Computed values

Rb2KAu3Bi2 (R-3m), at 2 GPa / DFT (LDA) / computed band gap 0.66 eV
L12-ordered CrPt3, +0.75% (001) biaxial strain / DFT (LDA) / magnetic moment 0.65 μB/atom [lab value: CrPt3 (Pm-3m): net moment 0.63 μB/atom (from the magnetisation, on an annealed alloy)]
Y3ZnIn2Al3 (P-62m) / DFT-PBEsol / resistivity at 300 K 32.9 μΩ cm
Heusler NbRu2Al, [111] axis strained uniaxially by +1% / DFT-PBEsol / lowest optical phonon at the zone centre (negative if imaginary) 196.8 cm⁻¹
monoclinic InGaAl4N3P3 (Cm), [100] axis strained uniaxially by +3% / DFT-r2SCAN / lowest optical phonon at the zone centre (negative if imaginary) 96.31 cm⁻¹
trigonal LiZnBiF6 (P3) / DFT-r2SCAN / volume 11.5 Å³/atom
trigonal Zr2Nb2VN5 (P3m1) / DFT-r2SCAN / density of states within about 0.2 eV of the Fermi level 0.351 states/eV per atom
cubic MnCoNiSn (F-43m), lattice fixed to that of MnCoNiAl / MS-PBEl / density of states within about 0.2 eV of the Fermi level 0.546 states/eV per atom / mean Fermi velocity 4.169 10⁵ m/s / spin polarisation near the Fermi level -39.00 % / largest spin moment on one atom 3.502 μB
monoclinic CdHg2ZnS4 (Cm), ε = -1.5% along [100], all other strain components zero / PET-OMat-S (machine-learned potential) / energy relative to the unstrained cell 1.664 meV/atom / uniaxial stress, positive in tension -1.433 GPa
rhombohedral In6AlAs6Sb (R3m) / PBEsol0 / computed smallest direct gap 0.624 eV
monoclinic Y2VFeO2Se4 (C2/m) / HISS (remark: doubtful: the cell isn't fully relaxed) / density of states within about 0.4 eV of the Fermi level 0.035 states/eV per atom / spin polarisation near the Fermi level 59.72 % / largest spin moment on one atom 1.637 μB / energy of mixing from YVOSe2 and YFeOSe2 in the C2/m structure -3.949 meV/atom
β1-Cu3Al, +2% (111) biaxial strain / PET-OMat-S (machine-learned potential) / energy relative to the unstrained cell 8.977 meV/atom / mean in-plane stress, positive in tension 5.583 GPa
KNaZr2O6 (Cm) / DFT-r2SCAN / density 4.011 g/cm³ / mean distance to the nearest neighbour 2.019 Å / lattice constant a 11.15 Å / lattice constant b 4.068 Å / lattice constant c 7.106 Å / β of the conventional cell 119.0 °
tetragonal AgHg2GaTe4 (I-42m) / DFT (LDA) (remark: without LO-TO splitting) / highest zone-center phonon 197 cm-1
Mo2Si (I4/mcm) / DFT-r2SCAN / density of states within about 0.2 eV of the Fermi level 0.722 states/eV per atom / Drude plasma energy (mean over directions) 4.832 eV / Drude plasma energy (in the basal plane) 4.009 eV / Drude plasma energy (along c) 6.157 eV / resistivity times mean free path, ρλ (mean over directions) 10.03 10⁻¹⁶ Ω m² / resistivity times mean free path, ρλ (in the basal plane) 14.34 10⁻¹⁶ Ω m²
monoclinic KRbTiF4Cl2 (Cm) / SevenNet-0+D3(BJ) (machine-learned potential) / volume 20.1 Å³/atom
monoclinic K3Mg2BiO6 (C2/m) / DFT-PBEsol / computed band gap 2.04 eV
C40 CrSi2 / PBEsol+DMFT / largest lasting moment of a d shell in the paramagnet 0.063 μB / largest instantaneous moment of a d shell 1.807 μB
VTl2F4 (I4/mmm), +2.4% biaxial strain in the (001) plane / DFT-r2SCAN / strain normal to the (001) plane -2.121 %
ScGeS (P4/nmm) / DFT-r2SCAN / lowest optical phonon at the zone centre (negative if imaginary) 67.36 cm⁻¹
cubic BeZn3S4 (P-43m) / PET-OMat-S+D3(BJ) (machine-learned potential) / bulk modulus 81 GPa
tetragonal LiMg2AlSe4 (I-4) / DFT-r2SCAN / volume 24.6 Å³/atom
BiTaO4 (I41/a) / HISS / lowest optical phonon at the zone centre (negative if imaginary) 50.52 cm⁻¹
La4Hf (R-3m), at 2 GPa / BLYP / density of states within about 0.2 eV of the Fermi level 1.500 states/eV per atom
tetragonal LaLuNb2S8 (I-4) / r²SCAN+D3(BJ)-ATM (remark: doubtful: it includes the strain energy of another functional's geometry) / formation energy -1.55 eV/atom
tetragonal RbCs2NbO4 (I-42m) / DFT-PBEsol / formation energy -2.17 eV/atom
NaAlSe2 (R-3m) / MACE-MPA-0 (machine-learned potential) / formation energy -1.01 eV/atom
Ag2CdGeSe3Te (Cm), +1.6% biaxial strain in the (010) plane / DFT-r2SCAN / volume 28.2 Å³/atom
orthorhombic Be3HgS2Se2 (Fmm2) / DFT-PBEsol / mean electronic relative permittivity 7.036 / long-wavelength refractive index (mean over directions) 2.653
cubic LiAgIn2 (Fm-3m) / DFT-HSE06 / volume 20.1 Å³/atom
tetragonal Ta2Nb2GeSi (P4mm) / SevenNet-0 (machine-learned potential) / lowest optical phonon at the zone centre (negative if imaginary) 77.48 cm⁻¹
Sn3CGe2 (I-4m2) / HSE12s (remark: without LO-TO splitting) / highest zone-center phonon 472 cm-1